{"formula": "orthorhombic Cd6Se5Te", "sg": "Pmm2, #25", "xc": "evGW@r²SCAN", "computed widest gap in the density of states around E_F [eV]": 1.155, "computed HOMO-LUMO gap [eV]": 1.155}
{"formula": "Sn2Ge3C", "sg": "Cm", "case": "neutral C interstitial, 30-atom cell", "xc": "DFT-PBEsol", "N(E) within ~0.4 eV of E_F [states/eV per atom]": 0.203}
{"formula": "MnP-type FeAs", "sg": "Pnma, #62", "case": "(001) facet, 5.9 Å thick layer", "xc": "hybrid DFT (HSE06)", "remark": "not the ground state", "computed bandgap energy [eV]": 0.00, "experiment": "bulk FeAs (Pnma): band gap 0 eV (metallic, no gap)"}
{"formula": "rhombohedral LiFeTi2O6", "sg": "R3, #146", "xc": "DFT (r2SCAN)", "remark": "not the ground state", "mean atomic volume [Å³/atom]": 10.0}
{"formula": "monoclinic In6Ga2TeSe7", "sg": "Cm, #8", "case": "2D sheet, 2-layer-thick film", "xc": "PBEsol+D3(BJ)", "computed bandgap energy [eV]": 0.99}
{"formula": "LaMn7O12", "sg": "Im-3", "case": "neutral Mn vacancy (4-fold site), 40-atom cell, from the pure elements", "xc": "DFT-PBEsol", "E_form [eV]": 2.04}
{"formula": "tetragonal CaZn2GaAl", "sg": "I-4m2, #119", "case": "Cd_Zn defect, 1/10 substitution", "xc": "DFT-PBEsol", "N(E) within ~0.4 eV of E_F [states/eV per atom]": 0.345}
{"formula": "tetragonal RbNaMg2Bi2", "sg": "P4mm, #99", "case": "neutral Va_Mg defect, pure-element reservoirs, 24-atom supercell", "xc": "r²SCAN+D3(BJ)-ATM", "E_form [eV]": 2.22}
{"formula": "tetragonal MgIn5Se8", "sg": "I-4m2, #119", "case": "neutral Va_In defect (4-fold site), 28-atom supercell", "xc": "hybrid DFT (HSE06)", "N(E) within ~0.4 eV of E_F [states/eV per atom]": 0.465}
{"formula": "monoclinic W2Co3CuNi2", "sg": "C2, #5", "xc": "EAM (force field)", "mean atomic volume [Å³/atom]": 12.7}
{"formula": "hexagonal BaCuSi", "sg": "P-6m2, #187", "case": "(11-20) facet, 8.2 Å thick layer", "xc": "r²SCAN+SOC", "computed bandgap energy [eV]": 0.00}
{"formula": "tetragonal Pd4Au4Ag", "sg": "I4/mmm, #139", "case": "(100) facet, 16.9 Å thick layer", "xc": "EAM (force field)", "surface formation energy [J/m²]": 1.49}
{"formula": "orthorhombic AuCu4Mg3Zn", "sg": "Fmm2, #42", "xc": "DFT (r2SCAN)", "N(E) within ~0.4 eV of E_F [states/eV per atom]": 0.281, "ΔE_mix vs. I4/mmm AuCu4Zn4 and I4/mmm AuCu4Mg4 [meV atom⁻¹]": -9.291}
{"formula": "HfTiPdCu", "sg": "P4mm", "case": "(110) surface, 4.5 Å film", "xc": "DFT-PBEsol", "N(E) within ~0.2 eV of E_F [states/eV per atom]": 0.896}
{"formula": "tetragonal CaMg5La2", "sg": "I4/mmm, #139", "xc": "DFT-PBEsol", "ΔE_f [eV/atom]": -0.06}
{"formula": "orthorhombic Ti3PdAl2", "sg": "Cmmm, #65", "xc": "hybrid DFT (HSE06)", "computed bandgap energy [eV]": 0.00}